When CaBi2 (Cmcm) is calculated with MS2, the compressional wave velocity v_p is 2.93 km s⁻¹, the transverse sound velocity is 1.60 km s⁻¹ and the T_Debye is 170 K. Experimentally, CaBi2 (Cmcm) has a Debye temperature of 157 K (orthorhombic ZrSi2 type, single crystal, calorimetric, low-temperature specific heat in 500 Oe). When Zn3In2S6 (P3m1) (on the r2SCAN+rVV10 structure) is calculated with an optimally tuned hybrid with spin-orbit coupling, the calculated minimum vertical gap between the valence and conduction bands is 1.08 eV. Experimentally, it has a band gap of 2.8 eV (optical absorption). When inverse spinel cobalt gallate (Imma) is calculated with LDA, the formation energy per atom is -1.78 eV atom⁻¹. When full-Heusler Mn2VGa is calculated with r²SCAN0, the magnetic moment per atom is 1.29 μ_B/atom. In the lab, it shows a saturation moment per atom of 0.47 μB (L21, at 4.2 or 5 K).